Within vdW-DF, Ca2AgAuO4 [C2/m] is found to have a V/N of 14.7 Å3/atom.
Within DFT-r2SCAN, Ir3Ru3W2 [P-6m2] is found to have a V/N of 14.2 Å3/atom.
Cu5Pd3 [Cmmm] (+2.4% uniaxial strain along [001]) was studied in HSEsol (remark: doubtful: it relaxed to a cell whose proportions differ from the given one's by over 8%), where its V/N equals 12.6 Å3/atom.
VSr3PO8 [R3m] was studied in PET-OMAD-S (machine-learned potential), where its V/N equals 13.2 Å3/atom.
Within DFT-PBEsol, BiGaO3 [Cm] (+1% biaxial strain in the (001) plane) is found to have a V/N of 13.0 Å3/atom.
Experiment gives FeTiO3 (R-3) a volume of 10.53 Å³/atom (diffraction). FeTiO3 [Amm2] was studied in DFT-HSE06, where its V/N equals 11.8 Å3/atom.
CaHfF6 [Fm-3m] was studied in DFT-r2SCAN, where its V/N equals 19.2 Å3/atom.
In the lab, InAg3 (Pm-3m) shows a volume of 17.79 Å³/atom (diffraction). Within DFT-PBEsol, α′-InAg3 is found to have a V/N of 17.7 Å3/atom.
Within PET-OMAD-S (machine-learned potential), Zn4CdMgS6 [P3m1] is found to have a V/N of 20.6 Å3/atom.
Mg3CdSe4 [Cmmm] was studied in SevenNet-0 (machine-learned potential), where its V/N equals 21.7 Å3/atom.
MoWGe4 [C2/m] was studied in DFT-HSE06, where its V/N equals 14.9 Å3/atom.
Ir3CoSb4Te4 [R3] was studied in SevenNet-0 (machine-learned potential), where its V/N equals 22.4 Å3/atom.